Formula, Symmetry, System, Method, Theoretical minimum direct band gap [eV], measured
monoclinic O8 Si1 Ti3, "C2/m, No. 12", -, HSEsol, 2.933, -
triclinic Ge2 Mg3 N8 Si2 Sn1, "P1, No. 1", -, DFT (PBEsol), 1.854, -
rhombohedral Mg1 Se2 Sn1, "R-3m, No. 166", -, DFT (PBE), 0.449, -
trigonal S1 Se1 Zr1, "P3m1, No. 156", -, HSE06 hybrid DFT, 2.009, -
LiInO2, R-3m, +0.75% uniaxial strain along [0001], HSE06@PBE, 3.974, -
β-silicon nitride, "P63/m, No. 176", under biaxial strain of +1.5% in the (0001) plane, HSE06@PBE, 6.134, "unstrained Si3N4 (cubic spinel, Fd-3m): band gap = 4.8 eV (powder, soft X-ray absorption and emission spectroscopy)"
cubic Ba1 O6 Sr1 Ti2, "Fm-3m, No. 225", -, HSE06 hybrid DFT, 3.266, "Ba1 O6 Sr1 Ti2 (alloy, Pm-3m): smallest direct gap = 3.96 eV (film, optical transmittance)"
trigonal Mg1 O4 Zn3, "P3m1, No. 156", -2% axial strain in the [0001] direction, DFT-LDA, 1.129, "Mg1 O4 Zn3 (alloy, P63mc): band gap = 3.83 eV (film, optical absorption)"
rutile titania, -, -1.5% axial strain in the [001] direction, WC, 1.823, "unstrained TiO2 (rutile, P42/mnm): smallest direct gap = 3.2 eV"
Mo1 S6 W2, -, "nanosheet, in-plane strain: +0.5%, biaxial", GFN1-xTB (tight binding), 1.795, -
monoclinic Ge1 Hf5 N8, "Pm, No. 6", -, HSE06@PBE, 2.378, -
trigonal Br1 I1 Sr1, "P3m1, No. 156", -, GW (G0W0@LDA), 5.852, Br1 I1 Sr1 (Pnma): optical gap = 5.7 eV (78 K)